Calculated properties

When unstrained FeCr2S4 (Fd-3m) is measured, the volume is 17.85 Å³/atom (diffraction). SevenNet-0 (machine-learned potential) predicts that FeCr2S4 (iron chromium sulfide) [C2/m] (under biaxial strain of -0.8% in the (001) plane) has an average volume per atom of 13.7 Å3/atom.

EAM (force field) predicts that CoW2Ta3 [P4/mmm] has an average volume per atom of 16.1 Å3/atom.

PET-OMat-S (machine-learned potential) gives AlMoSi [P3_212] an average volume per atom of 14.4 Å3/atom.

Experiment gives unstrained AgAlO2 (P63/mmc) a volume of 11.09 Å³/atom (diffraction). r2SCAN+D4 gives alpha-silver aluminate (under biaxial strain of +1.6% in the (10-10) plane) an average volume per atom of 11.2 Å3/atom.

HISS gives ordered InP0.2Sb0.8 [R3m] (under biaxial strain of +1.5% in the (0001) plane) an average volume per atom of 33.2 Å3/atom.

r2SCAN meta-GGA predicts that IrAsS [Pca2_1] has an average volume per atom of 16.4 Å3/atom.

HSE03+SOC gives RhMo3 [Pm-3n] an average volume per atom of 15.0 Å3/atom.

r2SCAN+SOC predicts that Cu2RhBa2 [R-3m] has an average volume per atom of 30.8 Å3/atom.